formula; symmetry; system; method; remark; result; experimental value
Ba2 Cl1 Cs1 S4 Sn1; P2_1/c, monoclinic; geometry optimized at the r²SCAN+rVV10 level; HISS; -; theoretical minimum direct band gap 4.28 eV; -
calcium tungstate; I4_1/a, tetragonal; -; revPBE; of the electrons alone, at long wavelengths; "optical refractive index 1.90; Δn 0.0111"; refractive index 1.918 (scheelite, at 589 nm), size of the birefringence 0.016 (scheelite, at 589 nm, natural)
ureyite (NaCrSi2O6); -; -; r2SCAN+D3; -; "cell parameter a 9.551 angstrom; cell parameter along the b axis 8.674 angstrom; c-axis lattice parameter 5.258 angstrom; β angle 107.56 deg"; a = 9.579, b = 8.722, c = 5.267 Å (single crystal, 297 K, single-crystal X-ray diffraction, on the paper's own axes)
α-Bi2O3; P21/c; -; r2SCANh; -; theoretical minimum direct band gap 3.66 eV; Bi2O3 (β, tetragonal, P-421c): band gap 2.58 eV
Sr-122; I4/mmm, tetragonal; -; PBE+D3; the same as without the splitting, since it is a metal in PBE+D3; maximum Gamma-point phonon wavenumber with the LO-TO correction 299 cm^-1; -
rock-salt EuTe; Fm-3m; on the HSE06 structure; r2SCAN with independent particles and HSE06's gap; -; high-frequency dielectric constant 6.68; electronic permittivity 5.92
chalcopyrite-type zinc tin phosphide; -; -; PBEsol; the highest of several in any direction; zone-center LO phonon frequency 351 cm^-1; -
Cs2Sb; Pnma; -; PBE+D3; -; "cell parameter a 16.071 angstrom; cell parameter along the b axis 6.350 angstrom; c-axis lattice parameter 11.159 angstrom"; a = 15.985, b = 6.319, c = 10.995 Å (diffraction, on the paper's own axes)
K3B6O10Br; R3m; on the r2SCAN structure; HSE06 with spin-orbit coupling; -; theoretical band gap E_g 6.52 eV; -
gillespite (BaFeSi4O10); -; -; r2SCAN; -; binding energy per atom relative to free atoms 6.22 eV per atom; -
cadmium oxide; Fm-3m, cubic; -; HSE06+D3; -; mean atomic volume 12.7 A^3/atom; volume 12.95 Å³/atom (diffraction)
cubic perovskite potassium zinc fluoride; -; -; vdW-DF2; -; "isotropic shear modulus 32.3 GPa; orientation-averaged Young's modulus 83.9 GPa; aggregate Poisson's ratio 0.300; C11 115 GPa; C12 47.2 GPa; C13 47.2 GPa"; shear modulus 39.2 GPa (perovskite, 295 K, Hill average of measured single-crystal constants, ultrasonic pulse), Poisson's ratio 0.289 (perovskite, 295 K, Hill average of measured single-crystal constants, ultrasonic pulse), C11 134.5 GPa, C12 52.7 GPa
rutile manganese(II) fluoride; P4_2/mnm, tetragonal; using r2SCAN+D4 cell and atomic positions; HSE06; on the structure from r²SCAN+D4, of the electrons alone, at long wavelengths; "optical refractive index 1.52; Δn 0.0257"; refractive index 1.476 (rutile, single crystal), size of the birefringence 0.029 (at 632 nm)
As1 Cu4 K1 S4; P2_1, monoclinic; geometry: r2SCAN; r2SCANh; -; theoretical band gap E_g 2.08 eV; -
orthorhombic Ba2SiO4; Pnma; on the r2SCAN structure; QSGW; -; theoretical minimum direct band gap 8.99 eV; -
lanthanum magnesium titanate; P2_1/c, monoclinic; -; PBE; -; "cell parameter a 5.584 angstrom; cell parameter along the b axis 5.653 angstrom; c-axis lattice parameter 9.683 angstrom; β angle 125.12 deg"; a = 5.564 Å (powder XRD, on the paper's own axes)
Nb; Im-3m; -; PBE0; -; cell parameter a 3.301 angstrom; a = 3.294 Å
Fe1 Ti1; Pm-3m, cubic; -; revPBE; -; magnetization M 0.00 μ_B/atom; -
rock-salt hafnium nitride; Fm-3m, cubic; -; r2SCAN+D3; -; mean atomic volume 11.5 A^3/atom; volume 11.53 Å³/atom (diffraction)
Ag8GeS6; Pna21; -; HSE06; -; theoretical minimum direct band gap 1.53 eV; band gap 1.39 eV (single crystal, photocurrent quantum yield spectra)
wurtzite GaN; P63mc; -; HSE06; -; mean atomic volume 11.4 A^3/atom; volume 11.52 Å³/atom (diffraction)
C1b MnNiSb; -; -; PBE; -; cell parameter a 5.912 angstrom; a = 5.909 Å (C1_b half-Heusler, 298 K)
NASICON-type RbTi2(PO4)3; -; -; revTPSS; -; bulk modulus B_0 118 GPa; bulk modulus 104 GPa (R-3c, single crystal, high-pressure single-crystal XRD)
Eu1 Ga2 Se4; Fddd, orthorhombic; -; PBEsol; -; theoretical band gap E_g 0.07 eV; -
hydrogen trititanate; C2/m, monoclinic; geometry optimized at the r²SCAN+rVV10 level; CAM-B3LYP; -; theoretical band gap E_g 7.96 eV; Ti3O5(OH)2 (layered trititanate, C2/m): band gap 3.65 eV (nanostructure, UV-vis diffuse reflectance)
inverse Heusler Fe2CoSi; F-43m; -; PBE+D3; -; cell parameter a 5.550 angstrom; a = 5.64 Å (polycrystal, 295 K, powder X-ray diffraction)
marcasite-type osmium diphosphide; -; -; r2SCAN+rVV10, corrected for spin-orbit coupling; -; theoretical band gap E_g 0.87 eV; optical gap 1.2 eV (ceramic, 298 K, approximate, sintered sample, diffuse reflectance)
cadmium antimonide; Pbca, orthorhombic; -; rev-vdW-DF2; -; "cell parameter a 6.553 angstrom; cell parameter along the b axis 8.339 angstrom; c-axis lattice parameter 8.622 angstrom"; a = 6.47 Å (300 K, on the paper's own axes)
Dy3Ga5O12 garnet; -; -; r2SCAN0; -; cell parameter a 12.197 angstrom; a = 12.307 Å (garnet, 298 K)
rock-salt strontium oxide; -; -; BEEF-vdW; without LO-TO splitting; highest Γ-point phonon frequency 194 cm^-1; highest zone-centre phonon 227 cm⁻¹ (infrared dielectric response)
Ba1 Nd2 O5 Zn1; I4/mcm, tetragonal; -; revPBE+D3; 4f levels left out; theoretical minimum direct band gap 3.28 eV; -
lanthanum zirconate; Fd-3m, cubic; -; B3LYP; -; bulk modulus B_0 163 GPa; bulk modulus 168 GPa (powder, synchrotron XRD in a diamond anvil cell)